Computed values

vdW-DF3-opt2 predicts that PbCu2SiSe2Te2 (C2) has a formation energy of -0.15 eV/atom. CAM-B3LYP predicts that tetragonal RbMgAs (#129) (at the lattice parameters of RbMgP) has a calculated smallest direct gap of 4.752 eV. MS2 predicts that tetragonal indium antimonate (#141) has a formation energy of -1.41 eV/atom. SevenNet-l3i5 (machine-learned potential) predicts that orthorhombic VCrPt$_{4}$ (#47) (uniaxially strained by +3% along [010], zero transverse strain) has a lowest optical phonon at the zone centre (negative if imaginary) of 46.72 cm⁻¹. HSE06+D3 predicts that orthorhombic BiNO$_{2}$F$_{6}$ (#65) (6 GPa) (remark: doubtful: two programs disagree under rVV10) has a lattice constant a of 6.725 Å and a change in volume of -18.01 %. In the lab, FeSb2 (Pnnm) shows a highest zone-centre phonon of 277 cm⁻¹ (at 5 K, by infrared reflectance, on a single crystal). r2SCAN predicts that tetragonal iron diantimonide (#140) (remark: doubtful; without LO-TO splitting) has a highest zone-center phonon of 144 cm-1. PBEsol predicts that Ba2PdAuP2 (P-6m2) has a volume of 24.2 Å³/atom. PBEsol predicts that rhombohedral KLaTl$_{2}$I$_{6}$ (#146) has a calculated smallest direct gap of 2.737 eV. PBEsol predicts that monoclinic ordered Sn$_{0.25}$Si$_{0.75}$ (#8) has a calculated smallest direct gap of 0.477 eV. PBEsol predicts that BaCu2AlS4 (I-42m) has a formation energy of -0.98 eV/atom. HSE06 gives VRuCoSi3 (R3m) (+1% biaxial strain in the (0001) plane) a density of states within about 0.2 eV of the Fermi level of 0.398 states/eV per atom, an energy relative to the unstrained cell of 2.984 meV/atom and a mean in-plane stress, positive in tension of 3.362 GPa. PET-OMAD-S (machine-learned potential) gives tetragonal Ca$_{2}$AgAl$_{7}$ (#99) an elastic constant C44 of 33.48 GPa, a Poisson's ratio (Hill average) of 0.281, a longitudinal speed of sound in a polycrystal of 5.752 km/s, a transverse speed of sound in a polycrystal of 3.173 km/s and an elastic Debye temperature of 385.6 K. vdW-DF-cx predicts that monoclinic In$_{4}$NP$_{3}$ (#8) (remark: doubtful: it includes the strain energy of another functional's geometry) has a formation energy of -0.09 eV/atom. N12 predicts that orthorhombic Ru$_{3}$PtAl$_{4}$ (#47) has a formation energy of -0.80 eV/atom. PBEsol on HSE06 bands + spin-orbit coupling predicts that trigonal ordered K$_{0.5}$Na$_{0.5}$ZnSb (#164) has a hole mobility at 300 K (mean over directions) of 393.4 cm²/(V s), a hole mobility at 300 K (in the basal plane) of 572.8 cm²/(V s) and a hole mobility at 300 K (along c) of 34.64 cm²/(V s). r2SCAN predicts that trigonal RbLiZnF$_{6}$ (#149) (uniaxially strained by +0.75% along [0001]) has a mean transverse strain of -0.215 %.